Calculations on 6H-SiC (space group P63mc) with PET-OMat-S (machine-learned potential) yield a volume of 10.5 Å³/atom. In the lab, SiC (P63mc) shows a volume of 10.36 Å³/atom (6-layer polytype, diffraction). Calculations on intermetallic W6Mo (space group Fmmm) (+1.5% uniaxial strain along [010]) with PET-OMat-S (machine-learned potential) yield a volume of 16.2 Å³/atom. With GGA-PBE, we obtain for CuAu-type GaInAs2 a volume of 26.6 Å³/atom. Calculations on L21 LuAu2In with GGA-PBEsol yield a volume of 19.6 Å³/atom. In the lab, it shows a volume of 19.84 Å³/atom (diffraction). With PBE+D3(BJ), we obtain for In3 Sb3 Se1 Te8 (space group Cm) a volume of 30.3 Å³/atom. Calculations on beta-TaRu with MS2 yield a volume of 15.5 Å³/atom. In experiments on TaRu (Pm-3m), the volume is 16.19 Å³/atom (diffraction). With GGA-PBE, we obtain for RuNbO4 (space group Cmmm) a volume of 11.4 Å³/atom. Calculations on wurtzite AlN (+1.5% biaxial strain in the (0001) plane) with GGA-PBEsol yield a volume of 10.7 Å³/atom. As measured, unstrained AlN (P63mc) has a volume of 10.43 Å³/atom (diffraction). With GGA-PBEsol, we obtain for intermetallic RuIr (space group P-6m2) a volume of 13.7 Å³/atom. Calculations on K (space group Im-3m) with PET-MAD-S 1.6 (machine-learned potential) yield a volume of 75.4 Å³/atom. Experiment gives it a volume of 72.23 Å³/atom (78 K, diffraction). Calculations on the potassium lanthanum titanium oxide KLaTi2O6 (space group Pmm2) with PET-MAD-S 1.6 (machine-learned potential) yield a volume of 11.9 Å³/atom. Calculations on Ti2ZrMoSi4 (space group Pmm2) with GGA-PBEsol yield a volume of 15.3 Å³/atom. Calculations on Ge1 Pt2 Si1 (space group P4/mmm) with r²SCAN yield a volume of 15.6 Å³/atom. Calculations on NbN (space group Fm-3m) with LAK yield a volume of 11.1 Å³/atom. In the lab, NbN (Fm-3m) shows a volume of 10.50 Å³/atom (diffraction). With GGA-PBE, we obtain for the titanium tantalum vanadium silicide Ti2TaVSi4 (space group Pmm2) a volume of 14.8 Å³/atom. With SevenNet-l3i5 (machine-learned potential), we obtain for intermetallic GdRh5 (space group P6/mmm) a volume of 17.3 Å³/atom. In experiments on it, the volume is 16.60 Å³/atom (diffraction).